Simulation summary

## NbHf4C5 in I4/m
r2SCAN results
volume: 12 Å³ per atom

## CdNbVO6 in Amm2
r2SCAN results
volume: 19 Å³ per atom

## SnAl2MgO6 in R3
LDA results
volume: 10 Å³ per atom

## GaIr3Sc2 in P-3m1
r2SCAN results
volume: 16 Å³ per atom

## Sr3SeS2 in P-3m1
PET-OMAD-S (machine-learned potential) results
volume: 28 Å³ per atom

## RuCo2 in Immm
PBEsol results
volume: 11 Å³ per atom

## Cd2MgS3 in Cmc2_1
HSE06 results
volume: 25 Å³ per atom

## NdCrO4 in I41/amd
PBEsol results
volume: 14 Å³ per atom
lab value: volume = 14.22 Å³/atom (diffraction)

## delafossite silver indium oxide in R-3m
SevenNet-l3i5+D3(BJ) (machine-learned potential) results
volume: 15 Å³ per atom
lab value: volume = 14.63 Å³/atom (diffraction)

## ZrMgN2 in I4_1/amd
PET-OMAD-S (machine-learned potential) results
volume: 11 Å³ per atom

## Ga3NAsSb in Cm
PBEsol results
volume: 20 Å³ per atom

## GaSiO3 in P-31m
HSE06 results
volume: 11 Å³ per atom

## KCsS2 in Imm2
MACE-MPA-0 (machine-learned potential) results
remark: doubtful: it relaxed to a cell whose proportions differ from the given one's by over 8%
volume: 39 Å³ per atom

## In2Cu6Au in C2/m
r2SCAN results
volume: 14 Å³ per atom

## GeSiO4 in Pc
r2SCAN results
volume: 15 Å³ per atom

## AlCo2 in Cmmm
PBEsol results
volume: 11 Å³ per atom

## Al3Pt2La2Mg in Cm
PET-MAD-S 1.6 (machine-learned potential) results
volume: 22 Å³ per atom

## Cr3Ir in Pm-3n
r2SCAN results
volume: 12 Å³ per atom
lab value: volume = 12.71 Å³/atom (diffraction)

## BaAgZn2Ga in C2
r2SCAN results
volume: 23 Å³ per atom

## AuPt4Sc in F-43m
r2SCAN results
volume: 17 Å³ per atom

## AlGaSe3 in C2/m
r²SCAN+D3(BJ) results
volume: 24 Å³ per atom

## NaK2Cs3As2 in C2/m
PBEsol results
volume: 45 Å³ per atom

## Mo3Hf4 in C2/m
PET-MAD-S 1.6 (machine-learned potential) results
volume: 18 Å³ per atom

## InAlSc2Se6 in Cm
r²SCAN+D3(BJ) results
volume: 25 Å³ per atom

## Co4Ir5 in I4/mmm
PBEsol results
remark: not the ground state
volume: 13 Å³ per atom

## Ag2RaSiS4 in I222
PET-MAD-S 1.6 (machine-learned potential) results
remark: doubtful
volume: 24 Å³ per atom

## silicon dioxide in P2_1/c
non-SCC DFTB (tight binding) results
volume: 13 Å³ per atom
lab value: SiO2 (P3221): volume = 13.03 Å³/atom (diffraction)

## Zn2SnCaO4 in Pmm2
PBEsol results
volume: 16 Å³ per atom

## WCo3 in Pmmn
PBEsol results
volume: 11 Å³ per atom
lab value: WCo3 (P63/mmc): volume = 11.69 Å³/atom (diffraction)

## Al2Cu4AgNi in R3m
PBEsol results
volume: 13 Å³ per atom

## Hg2Cd3S5 in Imm2
PET-MAD-S 1.6 (machine-learned potential) results
volume: 26 Å³ per atom

## MgSrCl4 in Cmmm
r2SCAN results
volume: 27 Å³ per atom